Simulation summary

| crystal | symmetry | case | method | calculated band gap [eV] | lab value |
|---|---|---|---|---|---|
| orthorhombic Ta2InSe2S2 | Imm2 | - | r2SCAN | 0.00 | - |
| brownmillerite-type In2Sr2O5 | - | - | r2SCAN+rVV10 | 1.42 | - |
| tetragonal SnGa2Te | I-42d | - | HSEsol | 0.71 | - |
| cubic TiZr3Ba4O12 | Im-3m | - | r2SCAN | 3.09 | - |
| monoclinic LiLaC2N4 | P21/m | - | evGW0 | 5.44 | - |
| CsAs3O8 | C2/c | - | DD-r2SCANH with spin-orbit coupling | 6.52 | - |
| hexagonal gallium monosulfide | - | - | G0W0 with spin-orbit coupling | 2.83 | band gap 2.5 eV |
| Na3OI | P63/mmc | - | HSE06 | 3.17 | - |
| monoclinic SnCa7Ge16O40 | Cm | start: r²SCAN | GW (G₀W₀@r2SCAN) | 3.24 | - |
| orthorhombic Cs2TeO4 (caesium tellurate) | Pnma | - | r2SCAN+rVV10 | 3.75 | - |
| skutterudite cobalt triphosphide | - | - | HSE06 | 0.19 | band gap 0.43 eV (skutterudite, 298 K) |
| monoclinic CoSi3P3 | P21 | - | HSE06 | 1.90 | band gap 1.46 eV (powder, diffuse reflectance) |
| WAs2Te2O10 | C2/c | - | HSE06 | 3.55 | - |
| LaWN3 | C2/c | - | G0W0 with spin-orbit coupling | 3.57 | LaWN3 (R3c): band gap 1.2 eV (powder) |
| ScW7S16 | P-6m2 | - | HSE06+D3 | 0.00 | - |
| cubic strontium zirconium trioxide | Pm-3m | - | DD-RSH-CAM with spin-orbit coupling | 6.14 | - |
| monoclinic SiS4O14 | P21/c | - | an optimally tuned hybrid | 10.27 | - |
| rhombohedral ordered AgI0.8Cl0.2 | R3m | - | HSE06 | 2.21 | - |
| rhombohedral MnTiO3 (manganese metatitanate) | R3c | - | r2SCAN+U | 2.38 | - |
| tetragonal Ge (germanium) | P43212 | - | r2SCAN | 0.72 | - |
| tetragonal GaNi2S3 | I-4m2 | - | r2SCAN | 0.00 | - |
| orthorhombic GaY3S6 | Cmc21 | - | HSE06 | 3.09 | band gap 2.88 eV (powder, optical absorption edge) |
| hexagonal diamond elemental silicon | - | - | HSE06 | 0.95 | band gap 1.2 eV (4-layer polytype, optical transmission) |
| Ga2Al4O9 | P-3c1 | - | an optimally tuned hybrid with spin-orbit coupling | 8.02 | - |